Calculated properties

HSE06@PBE predicts that a two-dimensional structure of mercury(II) sulfate in Pmn2₁, orthorhombic (2-layer) has an electron affinity (EA) of 4.74 eV.
HSE06@PBE predicts that the (111) surface of antifluorite Mg2Ge in Fm-3m (7.3 Å film) has an electron affinity (EA) of 2.45 eV.
GGA-PBEsol gives the (100) surface of Ga2AlP3 in Imm2 (5.8 Å film) an electron affinity (EA) of 5.15 eV.
PW91 predicts that LaVN₂F₂(110) in Imma, orthorhombic (10.7 Å slab) has an electron affinity (EA) of 3.86 eV.
PBE+D3(BJ) predicts that lithium aluminum disulfide(11-20) in R3m, rhombohedral (9.5 Å slab) has an electron affinity (EA) of 3.95 eV.
r2SCAN meta-GGA gives a two-dimensional structure of orthorhombic germanium(II) sulfide (2-layer) an electron affinity (EA) of 3.43 eV. In the lab, GeS (Pnma) shows an electron affinity of 4.11 eV (photoemission ionisation energy minus band gap).
revTPSS gives hafnium zirconate(001) in P2₁/c, monoclinic (10.7 Å slab) an electron affinity (EA) of 2.75 eV.
HSE06 hybrid DFT gives MgTe₃(100) in P-42₁m, tetragonal (3.9 Å slab) an electron affinity (EA) of 3.74 eV.
DFT-LDA predicts that a two-dimensional structure of GeSb₂S₂Te₂ in R3m, rhombohedral (2-layer) (remark: doubtful) has an electron affinity (EA) of 5.24 eV.
PBE+D3(BJ) predicts that a two-dimensional structure of 1T-tin(IV) selenide (1-layer slab) has an electron affinity (EA) of 5.20 eV. Experiment gives SnSe2 (P-3m1) an electron affinity of 5.18 eV (n-type).
rev-vdW-DF2 gives a sheet of ZrSSe in P-3m1 (3 layers) an electron affinity (EA) of 5.41 eV.
r2SCAN meta-GGA predicts that the (10-10) surface of wurtzite AlN in P63mc (16.2 Å film) has an electron affinity (EA) of 2.55 eV. Measurements on AlN (P63mc) find an electron affinity of 1.9 eV.
DFT-LDA gives the (100) surface of LiGaS2 in Pmn21 (9.5 Å film) an electron affinity (EA) of 3.80 eV.
r²SCAN+D4 predicts that In₂AlP₂Sb(010) in Imm2, orthorhombic (6.4 Å slab) has an electron affinity (EA) of 4.71 eV.
GGA-PBE predicts that beta-gallium(III) nitride(110) (11.1 Å slab) has an electron affinity (EA) of 4.15 eV. As measured, GaN (P63mc) has an electron affinity of 4.1 eV (n-type).
r2SCAN meta-GGA predicts that a (100)-oriented film of sodium zinc antimonide (~11 Å thick, outermost Na replaced by Li) has an electron affinity (EA) of 3.93 eV.